Simulation summary

r2SCAN run on tetragonal Ag₅Ge in P4/mmm, spin-paired calculation finished: calculated band-gap energy = 0.00 eV
r2SCAN run on Lu2O3 in C2/m finished: calculated band-gap energy = 4.13 eV; vs experiment: Lu2O3 (Ia-3): band gap = 5.5 eV (optical edge)
r2SCAN run on monoclinic AlHf₃N₅ in Pm finished: calculated band-gap energy = 1.10 eV
r2SCAN+rVV10 run on orthorhombic NiAs₂S₄ in Pnma finished: calculated band-gap energy = 0.82 eV
DD-RSH-CAM with spin-orbit coupling run on calcite-type strontium carbonate finished: calculated band-gap energy = 9.41 eV
HSE06 run on Cs6WAs4 in P-43m finished: calculated band-gap energy = 0.46 eV
HSE06 run on La2Tc3O9 in I23 finished: calculated band-gap energy = 2.24 eV
r2SCAN+rVV10 run on tetragonal tin(II) fluoride finished: calculated band-gap energy = 3.59 eV
r2SCAN run on orthorhombic YAuF₆ in Cmme finished: calculated band-gap energy = 2.71 eV
HSE06 run on orthorhombic Mg₃VO₄ in Cmmm finished: calculated band-gap energy = 3.26 eV
r2SCANh run on orthorhombic BaMgS₂ in Fdd2 finished: calculated band-gap energy = 3.90 eV
r2SCAN run on cubic Mn₃Cu₂Be₁₁ in Pm3̄m finished: calculated band-gap energy = 0.00 eV
r2SCAN run on triclinic IrSiO₄ in P1, spin-paired calculation finished: calculated band-gap energy = 0.00 eV
PBEsol run on tetragonal CoPd₃S₄ in P4₂/m finished: calculated band-gap energy = 0.00 eV
r2SCAN run on Ti3Sn in Cmcm finished: calculated band-gap energy = 0.00 eV
r2SCAN run on monoclinic GeRuO₄ in P2₁/m finished: calculated band-gap energy = 0.82 eV
HSE06 run on CrCl2 in I41/a finished: calculated band-gap energy = 3.47 eV
r2SCAN+rVV10 run on Si3BP5 in C2/m finished: calculated band-gap energy = 0.00 eV
r2SCAN+rVV10 run on PdIn2SiSe6 in P-1 finished: calculated band-gap energy = 0.69 eV
r2SCAN run on NiBe2 in P4/mmm finished: calculated band-gap energy = 0.00 eV
HSE06+D3 run on triclinic HfSbSiSe₆ in P1̄ finished: calculated band-gap energy = 0.00 eV
HSE06 run on hexagonal beryllium phosphide (Be₃P₂) in P6₃/mmc finished: calculated band-gap energy = 1.89 eV
r2SCAN+rVV10 run on rhombohedral In₁₂P₁₀S₃ in R3 finished: calculated band-gap energy = 1.16 eV
r2SCAN run on Co3B2 in P4/mbm finished: calculated band-gap energy = 0.00 eV
HSE06 run on monoclinic Gd₂W₂O₉ in P2₁/c finished: calculated band-gap energy = 4.74 eV
HSE06 run on monoclinic TlSnF₃ in Cc finished: calculated band-gap energy = 3.81 eV
an optimally tuned hybrid with spin-orbit coupling run on Li5AsO in P21/m finished: calculated band-gap energy = 2.62 eV
r2SCAN+rVV10 run on monoclinic Ga₃P₄ in P2₁, spin-paired calculation finished: calculated band-gap energy = 0.00 eV
r2SCAN run on orthorhombic Sr₂InAlO₅ in Pbcn finished: calculated band-gap energy = 2.99 eV
r2SCAN run on monoclinic AlB₈ in C2/m finished: calculated band-gap energy = 0.00 eV
r2SCAN+rVV10 run on hexagonal arsenic pentafluoride (AsF₅) in P6₃/mmc finished: calculated band-gap energy = 5.93 eV
r2SCAN run on monoclinic GdO₂ in C2/m finished: calculated band-gap energy = 3.92 eV